Simulation summary

With PET-OMat-S (machine-learned potential), we obtain for SrFe2As2 [I4/mmm] an atomic volume of 18 Å³ per atom. Measurements on it find a volume of 19.04 Å³/atom (diffraction).